Simulation summary

PBE gives SnS<sub>2</sub> (Fd-3m, No. 227) (remark: doubtful: it includes the strain energy of another functional's geometry) a ΔE (vs. I-42d phase) of -67.08 meV per atom.
PBE predicts that GaB<sub>4</sub>N<sub>4</sub>P (R3m, No. 160) has a mean atomic volume of 8.2 Å3/atom.
PBE predicts that ZnSc2SiO6 (I4/m) has a theoretical minimum vertical band gap of 2.214 eV.
PBEsol predicts that Na3MnCPO7 (P21/m) (+2% uniaxial strain along [001], other dimensions held) has a maximum local spin moment of 4.478 μ_B, a strain energy of 1.627 meV per atom and a tension-positive uniaxial stress of 2.550 GPa.
PBE gives ordered CoGe<sub>0.25</sub>Si<sub>0.75</sub> (Pm, No. 6) a total magnetic moment per atom of 0.14 μB/atom.
LDA gives Ge<sub>3</sub>C (P3m1, No. 156) (uniaxial strain ∥ [11-20]: -0.8%) a N(E) within ~0.2 eV of E<sub>F</sub> of 0.132 states/eV per atom.
LDA gives Ni<sub>3</sub>SnPbS<sub>2</sub> (R-3m, No. 166) ((0001)-plane biaxial strain: +1%) a N(E) within ~0.2 eV of E<sub>F</sub> of 0.514 states/eV per atom.
revPBE gives a 2D slab of WHfTe<sub>4</sub> (constrained to the WMoTe<sub>4</sub> lattice) a vacuum work function of 4.68 eV.
LDA gives a 2D slab of PbO (isotropic in-plane strain of -2%) an EA of 2.16 eV.
r2SCAN+rVV10 predicts that half-Heusler TiCoAs (F-43m, No. 216) (under 10 GPa) has a theoretical minimum vertical band gap of 2.376 eV.
PET-OMat-S (machine-learned potential) predicts that fcc Li has a mean atomic volume of 20.1 Å3/atom. In the lab, it shows a volume of 21.35 Å³/atom (diffraction).
PET-OMat-S (machine-learned potential) gives ordered Hg<sub>0.5</sub>Cd<sub>0.5</sub>S<sub>0.5</sub>Se<sub>0.5</sub> (Pmm2, No. 25) a ΔH<sub>f</sub> of -0.39 eV per atom.
LDA gives 2H-Si<sub>0.5</sub>Ge<sub>0.5</sub> a mean atomic volume of 20.6 Å3/atom.
GFN1-xTB (tight binding) gives ordered W<sub>0.75</sub>Mo<sub>0.25</sub>SSe (Pmm2, No. 25) ((010)-plane biaxial strain: +1%) a mean atomic volume of 18.3 Å3/atom.
GFN1-xTB (tight binding) predicts that Pb<sub>5</sub>CdSe<sub>6</sub> (C2/m, No. 12) has an incompressibility of 46 GPa.
PET-OMAD-S+D3(BJ) (machine-learned potential) predicts that ordered Cd<sub>0.5</sub>Zn<sub>0.5</sub>O (R3m, No. 160) has a mean atomic volume of 13.5 Å3/atom.
HSEsol predicts that LaSc<sub>2</sub>N<sub>3</sub> (P-3m1, No. 164) (remark: doubtful: the step to a band edge, which was taken from another method's bands, may not hold here) has a theoretical bandgap of 0.41 eV.
PBEsol gives KBaHfNbO<sub>6</sub> (F-43m, No. 216) a ΔH<sub>f</sub> of -3.09 eV per atom.
PBE+U gives Sr<sub>3</sub>V<sub>2</sub>AlO<sub>9</sub> (Cm, No. 8) a total magnetic moment per atom of 0.07 μB/atom.
PET-OMAD-S (machine-learned potential) predicts that Mg<sub>3</sub>Sn<sub>3</sub>S<sub>5</sub>Se (P3m1, No. 156) has a lowest optical-branch frequency at the BZ center (negative for an imaginary mode) of 42.11 cm^-1.
GFN1-xTB (tight binding) predicts that Ga<sub>3</sub>PAs<sub>2</sub> (I-4m2, No. 119) has an incompressibility of 61 GPa.
PET-OMAD-S (machine-learned potential) gives NbSiC<sub>2</sub> (R3m, No. 160) a lowest optical-branch frequency at the BZ center (negative for an imaginary mode) of 141.0 cm^-1.
GW (G0W0 from LDA) gives AgO<sub>4</sub>I (I-42m, No. 121) ((001)-plane biaxial strain: +2%) a theoretical minimum vertical band gap of 2.423 eV.
GW (G0W0 from LDA) gives ordered GaP<sub>0.5</sub>As<sub>0.5</sub> (P3m1, No. 156) a theoretical minimum vertical band gap of 1.271 eV. In experiments on GaP0.5As0.5 (alloy, F-43m), the smallest direct gap is 2.04 eV (polycrystal, 1e+17 carriers per cm³, 300 K, electroreflectance).